Calculated properties

crystal & symmetry & system & measured & functional & remark & result \\
\hline
Rh$_2$MnIn & P4/mmm, No. 123 & - & - & DFT-PBEsol & - & E$_f$ -0.26 eV atom⁻¹ \\
MnNi$_5$Al$_4$ & P4/mmm, No. 123 & - & - & DFT-PBEsol & - & E$_f$ -0.54 eV atom⁻¹ \\
PdCoIn4 & P4/mmm & - & - & DFT (r2SCAN) & - & average volume per atom 20.5 A^3/atom \\
SrCu6F8 & R-3 & +0.75% biaxial strain in the (0001) plane & - & evGW0@r²SCAN & - & calculated direct band gap 1.977 eV \\
ordered ZnS$_{0.75}$Te$_{0.25}$ & R3m, No. 160 & - & - & Stillinger-Weber (force field) & - & average volume per atom 22.2 A^3/atom \\
ScHf$_2$VC$_4$ & P2/m, No. 10 & keeping the ScHf$_2$TaC$_4$ lattice & - & DFT-PBEsol & - & density of states N(E) averaged over approximately E$_F$ ± 0.2 eV 0.207 states/eV per atom \\
wurtzite indium antimonide & P6$_3$mc, No. 186 & - & InSb (F-43m): volume = 34.12 Å³/atom (diffraction) & AM05 & - & average volume per atom 35.4 A^3/atom \\
PbGeBr$_4$ & C2/m, No. 12 & - & - & rVV10 & - & K$_0$ 20 GPa \\
RbPrSe2 & R-3m & +1.6% biaxial strain in the (10-10) plane & - & MACE-MPA-0 (machine-learned potential) & - & strain energy per atom 3.585 meV per atom; mean in-plane normal stress in the tension-positive convention 1.034 GPa \\
Sc$_2$MoS & R$\bar{3}$m, No. 166 & - & - & SevenNet-l3i5 (machine-learned potential) & - & average volume per atom 18.1 A^3/atom \\
MoAg & R$\bar{3}$m, No. 166 & - & - & rSCAN & - & average volume per atom 16.2 A^3/atom \\
Sc6O & P-31m & - & - & MS2 & - & density of states N(E) averaged over approximately E$_F$ ± 0.2 eV 1.449 states/eV per atom \\
Cu$_2$MnSiS$_3$Se & Cm, No. 8 & keeping the Cu$_2$CdSiS$_3$Se lattice & - & PBEsol0 & - & magnetic moment per atom 0.62 μB per atom \\
BeCd3S4 & P-43m & - & - & DFT (LDA) & - & calculated direct band gap 1.690 eV \\
YRu & Pm-3m & - & - & hybrid DFT (HSE06) & without LO-TO splitting & highest phonon wavenumber at q = 0 (without LO–TO splitting) 168 1/cm \\
C$_7$H$_{10}$O$_5$ & P1, No. 1 & at p = 1 GPa & - & revPBE0 & - & calculated direct band gap 7.473 eV \\
ordered BaZnGe$_{0.5}$Sn$_{0.5}$ & P$\bar{6}$m2, No. 187 & -1.5% axial strain in the [0001] direction & - & DFT (r2SCAN) & - & average strain perpendicular to the loading direction 0.363 % \\
C$_4$H$_6$O & C2/c, No. 15 & - & a = 15.502, b = 9.066, c = 8.653 Å (single crystal, 200 K, single-crystal X-ray diffraction, on the paper's own axes) & r²SCAN+D3(BJ) & - & cell length b 8.923 Å; theoretical density 1.274 g/cm3; mean distance to the closest neighbouring atom 1.111 Å; β (conventional cell) 93.67 deg \\
RuRb₂F₆ & P-3m1 & - & - & CHGNet 0.3.0 (machine-learned potential) & - & elastic stiffness constant C$_{44}$ 11.28 GPa; ν (Hill average) 0.307; longitudinal wave velocity of the polycrystalline aggregate 3.053 km/s; S-wave velocity of the polycrystalline material 1.611 km/s; θ$_D$ from the mean sound velocity 207.3 K \\
Ru$_7$Pt & Fmm2, No. 42 & +1% axial strain in the [010] direction & - & PET-MAD-S 1.6 (machine-learned potential) & - & strain energy per atom 2.022 meV per atom; uniaxial stress (tension positive) 4.586 GPa \\
LiGaSe$_2$ (lithium gallium selenide) & P$\bar{4}$m2, No. 115 & - & LiGaSe2 (Pna21): band gap = 3.66 eV (at 80 K, from the optical absorption edge, on a single crystal) & DFT-PBEsol & - & calculated bandgap 1.29 eV \\
K3MnCl5 & I4/mcm & spins ferromagnetic & - & hybrid DFT (HSE06) & - & magnetic moment per atom 0.56 μB per atom \\
Sc$_4$SiPS$_2$ & Cccm, No. 66 & - & - & DFT-PBEsol & - & density of states N(E) averaged over approximately E$_F$ ± 0.4 eV 0.264 states/eV per atom; relative energy vs. I$\bar{4}$m2 ordering 2.752 meV per atom \\
C$_8$H$_{10}$ClN$_3$O & P$\bar{1}$, No. 2 & at p = 1 GPa & C8H10ClN3O (P-1) at ambient pressure: volume = 10.06 Å³/atom (150 K, diffraction) & rVV10 & - & average volume per atom 9.4 A^3/atom \\